DFT results

Task: estimate the revPBE result for pyrite iron disulfide (Pa3̄).
Answer: net moment 0.00 μB per atom

Measurements on AlAs (F-43m) find a = 5.66 Å (cubic, single crystal, 300 K).
Task: estimate the revPBE result for cubic aluminum arsenide.
Answer: lattice constant a 5.760 Å

In the lab, Ga2S3 (γ, F-43m) shows a zone-centre LO phonon of 360 cm⁻¹ (298 K, infrared reflectivity).
Task: estimate the PBEsol result for monoclinic Ga2S3 (Cc) (remark: the highest of several in any direction).
Answer: LO phonon at Γ 419 cm⁻¹

Task: estimate the LAK result for InSb₂Se₄Br (C2/m).
Answer: energy of formation -0.47 eV per atom

In the lab, Pb5Ge3O11 (P3) shows a bulk modulus of 39.51 GPa (trigonal, single crystal, 298 K, Hill average of single-crystal constants, adiabatic, ultrasonic pulse).
Task: estimate the HSE06 result for Pb₅Ge₃O₁₁ (lead germanate) (P3).
Answer: bulk modulus 32 GPa

In experiments on Na3WO4Cl (P4/nmm), a = 7.518, c = 5.36 Å (293 K, diffraction).
Task: estimate the PBE+D3 result for Na3WO4Cl (P4/nmm) (remark: D3 may have made this false).
Answer: lattice constant a 7.492 Å and lattice constant c 5.312 Å

Task: estimate the B3LYP result for spinel tin nitride (Fd3̄m).
Answer: volume 13.5 Å³ per atom

Task: estimate the SCAN result for cubic Laves phase LaRh₂.
Answer: energy of formation -0.75 eV per atom

Measurements on MgTe (P63mc) find a = 4.54, c = 7.395 Å.
Q: What does RPBE give for wurtzite magnesium telluride?
A: The lattice constant a is 4.661 Å and the lattice constant c is 7.583 Å.

As measured, EuF3 (Pnma) has a formation enthalpy of -1638 kJ/mol.
Q: What does r2SCAN0 give for orthorhombic europium(III) fluoride?
A: The energy of formation is -4.16 eV per atom.

Measurements on Fe2O3 (R-3c) find a shear modulus of 91 GPa, a Young's modulus of 228 GPa (298 K), a Poisson's ratio of 0.308 (hematite, polycrystal, 298 K, ultrasonic interferometry) and a C11 of 355.9 GPa (single crystal, 298 K, ultrasonic).
Q: What does r2SCAN+U give for hematite (ferric oxide)?
A: The isotropic shear modulus is 92.8 GPa, the isotropic Young's modulus is 243 GPa, the isotropic Poisson's ratio is 0.312, the elastic constant C11 is 360 GPa, the elastic constant C12 is 170 GPa and the elastic constant C13 is 142 GPa.

In experiments on Nd10OSe14 (I41/acd), a = 15.598, c = 20.629 Å (293 K, diffraction).
Q: What does AM05 give for Nd₁₀OSe₁₄ (I4₁/acd)?
A: The lattice constant a is 15.536 Å and the lattice constant c is 20.525 Å.